Calculated properties

Q: What does r2SCAN give for cubic K2MoO6Zr (space group Fm-3m)?
A: The formation energy from the elements is -2.6 eV atom⁻¹.

Q: What does r²SCAN+D4 give for cubic AsIrTe (space group P2_13)?
A: The mass per unit volume is 11.10 g/cm³ and the E_hull (compound itself excluded from the hull) is -63 meV per atom.
As measured, AsIrTe (pyrite-type derivative) has a density of 11.19 g/cm³ (298 K, X-ray density).

Q: What does r²SCAN+rVV10 give for monoclinic AlGaSe3 (space group Cc)?
A: The hole effective mass in the heaviest direction is 5.12 m₀, the energy separation between the highest and second-highest valence bands at the VBM k-point is 0.78 eV, the smallest splitting between the lowest and next conduction bands near the conduction band minimum is 0.27 eV and the minimum VB1–VB2 splitting over states near the VBM is 0.40 eV.

Task: estimate the PBEsol result for tetragonal Pd2Ti (space group I4/mmm).
Answer: mass per unit volume 9.68 g/cm³ and density of states at the Fermi level 0.69 per eV per atom

Q: What does r²SCAN+rVV10 give for rhombohedral GaGeTe2 (space group R3m)?
A: The atomic volume is 29 Å3/atom.

Task: estimate the HSE06 result for orthorhombic Br3CaRb (space group Pnma).
Answer: calculated energy band gap 5.8 eV

Q: What does r²SCAN with independent particles and r²SCAN's gap, at 589 nm give for rhombohedral MgNiO3 (space group R-3) (gap: own, wavelength: 589, thickness: 500)?
A: The real refractive index (589 nm) is 3.38 and the double refraction for 589 nm light is 0.121.

Q: What does r²SCAN+rVV10 give for trigonal BrFPd (space group P3m1)?
A: The atomic volume is 20 Å3/atom.

Q: What does r2SCAN give for hexagonal BeNaSb (space group P6_3/mmc)?
A: The mass per unit volume is 3.68 g/cm³, the E_hull (compound itself excluded from the hull) is 3 meV per atom and the cohesive energy is 2.78 eV atom⁻¹.
Experimentally, BeNaSb (P63/mmc) has a density of 3.71 g/cm³ (Ni2In type, directly measured density).

Q: What does r²SCAN+rVV10 give for tetragonal BaCuS4 (space group P4/m)?
A: The atomic volume is 25 Å3/atom.

Q: What does r²SCAN+rVV10 give for YBi2O4I (space group P4/mmm)?
A: The max ν_NQR(²⁰⁹Bi) is 36.15 MHz.

Q: What does r²SCAN, averaged at 300 K give for infinite-layer FeO2Sr (space group P4/mmm)?
A: The ⟨mh*⟩ is 0.817 m₀.

Q: What does r2SCAN give for Sr2Ta2O7 (space group Cmc21)?
A: The mass per unit volume is 7.00 g/cm³, the E_hull (compound itself excluded from the hull) is -11 meV per atom and the cohesive energy is 6.91 eV atom⁻¹.

Q: What does r²SCAN+rVV10 give for tetragonal Ni6Se2Sn (space group I-4m2) (remark: the magnetic order is undecided)?
A: The net spin moment is 0.0 μB per atom.

Task: estimate the G0W0 from r²SCAN result for cubic CaCl6GeK2 (space group Fm-3m) (start: r²SCAN).
Answer: minimum direct band gap Eg (G0W0 on r2SCAN) 6.09 eV and offset of the smallest direct gap above the band gap in G0W0 starting from r2SCAN 0.00 eV

Task: estimate the a calculation of effective masses (r²SCAN on HSE06's structure, without spin-orbit coupling) result for monoclinic O4SbY (space group P2/c).
Answer: smallest principal effective mass of holes 2.29 m₀, hole effective mass in the heaviest direction 5.48 m₀, energy separation between the highest and second-highest valence bands at the VBM k-point 0.11 eV, smallest splitting between the lowest and next conduction bands near the conduction band minimum 1.97 eV, minimum VB1–VB2 splitting over states near the VBM 0.00 eV and splitting between the spin-up and spin-down conduction band minima 0.00 eV

Q: What does r²SCAN+U give for olivine-type CoLiO4P?
A: The atomic volume is 10 Å3/atom.
In experiments on it, the volume is 10.15 Å³/atom (243 K, diffraction).

Q: What does r²SCAN, of the electrons alone, at long wavelengths give for trigonal Au3CsTe2 (space group P-3m1)?
A: The n is 2.423 and the optical birefringence is 0.161.

Task: estimate the r2SCAN result for epsilon-Ag3Sn.
Answer: bulk modulus B 90 GPa

Task: estimate the r2SCAN result for cubic AlPPt (space group F-43m).
Answer: formation energy from the elements -0.6 eV atom⁻¹

Task: estimate the r2SCAN result for hexagonal AlH2Si3Th3 (space group P-62m).
Answer: mass per unit volume 7.35 g/cm³, cohesive energy 5.06 eV atom⁻¹ and density of states at the Fermi level 0.372 per eV per atom

Q: What does HSE06 give for orthorhombic O6Pb3U (space group Pnma)?
A: The calculated direct gap Eg^dir is 2.84 eV.

Task: estimate the r2SCAN result for hexagonal CsS3Ta (space group P6_3mc).
Answer: net spin moment 0.0 μB per atom

Task: estimate the r²SCAN+rVV10 result for triclinic O13S4Sr (space group P1).
Answer: lowest optical phonon frequency 49 cm^-1, maximum zone-center phonon frequency with LO-TO splitting 1486 cm^-1, total width of the hyperbolic bands 507 cm^-1 and lowest polar phonon frequency 68 cm^-1

Q: What does r2SCAN give for cubic Ru2Sc (space group Fd-3m)?
A: The mass per unit volume is 8.44 g/cm³, the E_hull (compound itself excluded from the hull) is 44 meV per atom and the density of states at the Fermi level is 0.80 per eV per atom.

Task: estimate the scattering in proportion to the density of states in r²SCAN with spin-orbit coupling result for rhombohedral ClOSc (space group R-3m) (temperature: 600, doping: 21).
Answer: n-type Seebeck coefficient S (n = 10²¹ cm⁻³, T = 600 K, τ⁻¹ ∝ DOS) -111 μV/K and p-type Seebeck coefficient S (p = 10²¹ cm⁻³, T = 600 K, τ⁻¹ ∝ DOS) 107 μV/K

Task: estimate the r2SCAN result for cubic FeGeW (space group F-43m).
Answer: atomic volume 15 Å3/atom

Q: What does r2SCAN give for cubic Cs2H6NaSc (space group Fm-3m)?
A: The mass per unit volume is 3.09 g/cm³, the E_hull (compound itself excluded from the hull) is 21 meV per atom and the cohesive energy is 2.43 eV atom⁻¹.

Task: estimate the r²SCAN, of the electrons alone, at long wavelengths result for KSbP2S6 (space group P212121).
Answer: optical birefringence 0.320 and n 2.394

Task: estimate the r²SCAN+rVV10 result for hexagonal La3Sb5V (space group P6_3/mcm).
Answer: net spin moment 0.2 μB per atom

Task: estimate the rev-vdW-DF2 result for (S2Cl2)(I2) (space group C2/c).
Answer: mass per unit volume 2.94 g/cm³ and E_hull (compound itself excluded from the hull) 74 meV per atom

Task: estimate the HSE06 result for KCrHfS4 (space group P2/m).
Answer: calculated energy band gap 2.2 eV